Simulation summary

r2SCAN+U predicts that Gd<sub>2</sub>Mo<sub>2</sub>O<sub>7</sub> (No. 88) has a bulk modulus of 194 GPa. When Gd2Mo2O7 (Fd-3m) is measured, the bulk modulus is 151.8 GPa (powder, 295 K, synchrotron XRD in a diamond anvil cell). DFT-r2SCAN predicts that Zr<sub>4</sub>BN<sub>3</sub> (No. 12) has a bulk modulus of 234 GPa. DFT-r2SCAN predicts that Y<sub>3</sub>Mg (No. 194) has an energy of formation of 0.00 eV per atom. DFT-r2SCAN predicts that NdAuIn (No. 189) has a mean energy of a set of vacancies of 1.34 eV. DFT-HSE06 gives In27BiP26 (F-43m) a calculated band gap of 1.16 eV. DFT-r2SCAN predicts that BiInTe (No. 164) has an energy of formation of -0.30 eV per atom. DFT-r2SCAN gives the (001) surface plane of In<sub>17</sub>CrMo<sub>3</sub>O<sub>36</sub> (No. 1) a surface energy of 0.74 J/m². DFT-r2SCAN predicts that Ba<sub>2</sub>ScPt<sub>7</sub>As<sub>3</sub> (No. 119) has a density of 12.30 g/cm³, an energy above competing phases of 31 meV/atom, a cohesive energy of 5.29 eV/atom and a states at Fermi level of 0.38 per eV per atom. DFT-r2SCAN predicts that the (010) surface plane of MgTi<sub>3</sub>N<sub>4</sub> (No. 65) has a surface energy of 1.37 J/m². r2SCAN+rVV10 gives InVCl<sub>3</sub> (No. 148) a largest atomic moment of 2.41 μB, a magnetisation of 0.00 T and a lead of parallel spins over the best other order of -25 meV per magnetic atom. DFT-r2SCAN predicts that the (310) surface plane of TlAsO<sub>2</sub> (No. 9) has a surface energy of 0.16 J/m². DFT-HSE06 predicts that SiSe2 (P21/c) has a calculated band gap of 3.25 eV. In the lab, SiSe2 (phase not stated) shows a band gap of 2.4 eV. derived from HSE06, and from the study of self-trapping (r2SCAN, with the carrier's self-interaction removed), with any spin-orbit correction gives MgTa<sub>2</sub>O<sub>6</sub> (No. 136) a calculated band gap, with any spin-orbit shift, less the depth of the self-trapped hole's level of 2.62 eV. DFT-r2SCAN gives the (001) surface plane of Sr<sub>2</sub>InAl<sub>3</sub> (No. 8) an adsorption energy of whole NH3 in r2SCAN of -0.75 eV. r2SCAN+rVV10 gives CuAlSnSe<sub>4</sub> (No. 82) an energy of formation of -0.60 eV per atom. DFT-HSE06 predicts that Ga(IO<sub>3</sub>)<sub>3</sub> (No. 173) has a calculated least direct gap of 4.96 eV and a calculated band gap with spin-orbit coupling of 4.84 eV. In experiments on it, the band gap is 3.94 eV (powder, optical measurement) and the optical gap is 3.94 eV (at an unstated temperature, by optical measurement).